First-principles data

| crystal | space group | system | theory | remark | result | observed |
|---|---|---|---|---|---|---|
| Hf6C2B | P-31m, No. 162 | P-31m ordering, 33% unlike pairs | r²SCAN | - | mass density 12.11 g cm⁻³; ⟨dNN⟩ 2.279 Å; unit cell dimension a 5.727 Å; unit-cell parameter c 10.68 Å | - |
| PbCdF4 | P4/mmm, No. 123 | P = 20 GPa | mBEEF | - | computed electronic band gap 3.84 eV | - |
| Ba4Zn2PNAs2 | Pm | -1% biaxial strain in the (001) plane | HSE | - | computed smallest valence-to-conduction band gap at the same k-point 1.141 eV | - |
| Sn5S4Se6 | C2/m, No. 12 | - | HSE06+D3(BJ) | - | computed smallest valence-to-conduction band gap at the same k-point 1.590 eV | - |
| ZrSSe | P63mc | - | HSE | - | computed electronic band gap 1.42 eV | ZrSSe (alloy, P-3m1): band gap 1.32 eV (optical absorption) |
| Ba2AgIn7 | P-4m2 | - | LAK | - | average DOS within approximately ±0.2 eV of the Fermi level 0.348 states/eV per atom | - |
| Hf4N2O5 | I4cm, No. 108 | - | MACE-MPA-0 (machine-learned potential) | - | formation energy per atom -3.10 eV atom⁻¹ | - |
| LaCr4Se8 | R-3m, No. 166 | ferromagnetic order | HSEsol | - | largest single-site spin moment (m_max) 3.176 μ_B | - |
| NbFe2Al | P4/mmm | - | HSE | - | computed electronic band gap 0.00 eV | - |
| C4H8N2O2Te | P-1, No. 2 | - | r2SCAN+D3(BJ) | - | formation energy per atom -0.12 eV atom⁻¹ | - |
| C4H8N10O8 | P-1, No. 2 | - | rVV10 | doubtful | electron effective mass 4.45 m₀ | - |
| Nb4Mo2Co7 | R3m, No. 160 | - | BEEF-vdW | doubtful: it includes the strain energy of another functional's geometry | formation energy per atom -0.08 eV atom⁻¹ | - |
| TaCu2 | Cmcm, No. 63 | - | r²SCAN | - | average DOS within approximately ±0.2 eV of the Fermi level 0.642 states/eV per atom | - |
| cubic K2SnCl6 | Fm-3m | +2% biaxial strain in the (001) plane | PET-OMat-S (machine-learned potential) | - | E_strain 1.168 meV per atom; mean in-plane stress (negative in compression) 0.302 GPa | - |
| SiGe | I-4m2 | - | AM05 | - | computed electronic band gap 0.00 eV | Si0.5Ge0.5 (alloy, amorphous): optical gap 1.45 eV (film, hydrogenated a-Si,Ge:H, about 50 at.% Ge, glow discharge, Tauc plot) |
| Y2AuPd3 | P4mm, No. 99 | +1.5% strain along the [100] axis, no transverse cell relaxation | r²SCAN | - | E_strain 1.784 meV per atom; uniaxial stress (+ tensile, − compressive) 1.915 GPa | - |